DFT results

SnNb3 (No. 221) / PBEsol / volume: 18.2 Å³/atom [measured: SnNb3 (Pm-3n): volume 18.64 Å³/atom (diffraction)]
NbTaSrLi2O7 (No. 65) / PBEsol / density: 5.745 g/cm³ / mean distance to the nearest neighbour: 2.028 Å / lattice constant a: 5.583 Å / lattice constant b: 18.08 Å / lattice constant c: 5.583 Å
ordered Hf0.5Zr0.5O2 (No. 115), uniaxial strain ε = +1.6% along [110] / WC / electron effective mass: 0.84 m_e
rocksalt TiN (No. 225) / PBE / density of states within about 0.2 eV of the Fermi level: 0.406 states/eV per atom / mean Fermi velocity: 7.277 10⁵ m/s / shear modulus (Hill average): 184.5 GPa / Young's modulus (Hill average): 452.7 GPa / elastic constant C11: 570.0 GPa / elastic constant C12: 129.1 GPa [measured: shear modulus 173 GPa (Brillouin scattering), Young's modulus 440 GPa, C11 625 GPa (cubic), C12 171 GPa (cubic)]
WTiCs2Br6 (No. 164) / PET-MAD-S 1.6 (machine-learned potential) / lowest optical phonon at the zone centre (negative if imaginary): -214.8 cm⁻¹
SnCdSe2 (No. 99) / LAK (remark: doubtful) / density of states within about 0.2 eV of the Fermi level: 0.087 states/eV per atom
cooperite (PtS) / r2SCAN (remark: doubtful) / theoretical band gap: 0.79 eV [measured: optical gap 0.8 eV (298 K)]
β-Sn3N4 / PBEsol / volume: 16.9 Å³/atom